Simulation summary

Crystal	Symmetry	System	Method	Volume [Å³ per atom]	experimental value
TiPtS2Se2	P2/m, #10	-	PBE+D3(BJ)	19.7	-
Li4CuMnO4	P2/m, #10	-	PBE	9.8	-
ordered GaAs0.875P0.125	P3m1, #156	-	LDA	21.7	-
In6P5As	C222	-2.4% biaxial strain in the (001) plane	SevenNet-0 (machine-learned potential)	26.1	-
rutile-type MgH2	-	at 8 GPa	PBE+D4	8.7	MgH2 (P42/mnm) at ambient pressure: volume 10.27 Å³/atom (diffraction)
NaBaBi	P-62m, #189	-	PBEsol	36.0	volume 36.16 Å³/atom (diffraction)
CuZr	Cmcm, #63	-	PBEsol	16.9	-
TiMo3N4	P2/m, #10	-2.4% biaxial strain in the (100) plane	MACE-MPA-0 (machine-learned potential)	9.7	-